r2SCAN+rVV10 gives SrBr2·6H2O (P321) a volume of 11 Å³/atom. In experiments on it, the volume is 11.54 Å³/atom (291 K, diffraction).
r2SCAN meta-GGA gives W3Hf2Si4 (P21/c) a volume of 15 Å³/atom.
r2SCAN+rVV10 gives CaCs2Cl4 (I4/mmm) a volume of 35 Å³/atom.
r2SCAN+rVV10 gives Mo2MnSe4S2 (Cc) a volume of 20 Å³/atom.
r2SCAN+U predicts that NaTlUCl6 (P-31c) has a volume of 33 Å³/atom.
r2SCAN meta-GGA predicts that SnAuPd4 (C2/m) has a volume of 16 Å³/atom.
r2SCAN meta-GGA gives In4Au2Pr (Pnma) a volume of 23 Å³/atom. In the lab, In4Au2Pr (Pnma) shows a volume of 22.42 Å³/atom (293 K, diffraction).
r2SCAN meta-GGA predicts that PdSb2O4 (P4/ncc) has a volume of 16 Å³/atom.
r2SCAN meta-GGA gives Cu3As2O8 (P-1) a volume of 12 Å³/atom. Measurements on Cu3As2O8 (P21/c) find a volume of 11.89 Å³/atom (diffraction).
r2SCAN meta-GGA gives V2Ni3Rh3 (Pmmm) a volume of 12 Å³/atom.
r2SCAN meta-GGA gives Co3CrP4 (Pm) a volume of 11 Å³/atom.
r2SCAN meta-GGA gives RhPrBa3O6 (R-3c) a volume of 17 Å³/atom.
r2SCAN+U predicts that Ti3Fe2P6O24Te (P1) has a volume of 13 Å³/atom.
r2SCAN+rVV10 predicts that YSr5S6 (C2/m) has a volume of 26 Å³/atom.
r2SCAN meta-GGA predicts that Ru2HfIn (P4/mmm) has a volume of 16 Å³/atom.
r2SCAN+rVV10 gives PdLa4Se2S (P2/m) a volume of 27 Å³/atom.
r2SCAN meta-GGA predicts that CoCrB3 (Cmcm) has a volume of 8 Å³/atom.
r2SCAN meta-GGA gives La2MgIn2 (C2/m) a volume of 30 Å³/atom.
r2SCAN meta-GGA predicts that Zn2Y8S (C2/m) has a volume of 28 Å³/atom.
r2SCAN+rVV10 gives ZrNp2S6 (C2/m) a volume of 24 Å³/atom.
r2SCAN meta-GGA gives ZnRhBa2 (P21/m) a volume of 33 Å³/atom.
r2SCAN+U predicts that PuRb3Cl6 (P21/c) has a volume of 35 Å³/atom.
r2SCAN meta-GGA gives Sn3Rh4LaSr2 (P-4m2) a volume of 24 Å³/atom.
r2SCAN meta-GGA predicts that Li3NaGeO4 (I41/a) has a volume of 11 Å³/atom. In experiments on Li3NaGeO4 (I41/a), the volume is 10.90 Å³/atom (293 K, diffraction).
r2SCAN meta-GGA predicts that NbTaSi2P2 (P4mm) has a volume of 15 Å³/atom.
r2SCAN+rVV10 predicts that PaPb2Br8 (C2/m) has a volume of 35 Å³/atom.
r2SCAN meta-GGA predicts that Sc6TcTl2 (P-62m) has a volume of 23 Å³/atom.
r2SCAN+rVV10 gives Tl2LiRbTe2 (Pmc21) a volume of 35 Å³/atom.
r2SCAN meta-GGA predicts that SnLi2Rb2O4 (C2/m) has a volume of 14 Å³/atom.
r2SCAN+rVV10 gives MgBa2S2Cl2 (I4/mmm) a volume of 27 Å³/atom.
r2SCAN meta-GGA gives TbLaLi2O2Se2 (P4mm) a volume of 18 Å³/atom.
r2SCAN meta-GGA gives MgPdCuSi (F-43m) a volume of 14 Å³/atom.